DFT results

InPd₂Ga (#63) | HSEsol | volume: 15.6 Å³/atom
ZrPdNiAl (#216) | r²SCAN | volume: 15.4 Å³/atom
ZrVAs₂ (#186) | PBEsol (remark: not the ground state) | volume: 17.6 Å³/atom
MgHg2Sn2Se5 (R3m) | PBEsol | volume: 23.7 Å³/atom
beta-tin Ge (I41/amd) | vdW-DF3-opt2 | volume: 19.0 Å³/atom; vs lab value: Ge (Fd-3m): volume 22.63 Å³/atom (298 K, diffraction)
TaMoS3Te (P3m1) | rev-vdW-DF2 | volume: 20.6 Å³/atom
MgHg2Te3 (I-4m2) | SOGGA | volume: 33.8 Å³/atom
Mg₄SnGe (#123) | PET-OMAD-S (machine-learned potential) | volume: 23.5 Å³/atom
K2CdThTeS3 (Pm) | PBEsol | volume: 28.8 Å³/atom
Ta₃Nb₄ (#139), -0.75% biaxial strain parallel to (110) | r²SCAN | volume: 17.9 Å³/atom
CaSnTi₂O₆ (#38) | r²SCAN | volume: 12.9 Å³/atom
LiC₂O₂ (#12), -1% biaxial strain parallel to (010) | HSE06 | volume: 11.1 Å³/atom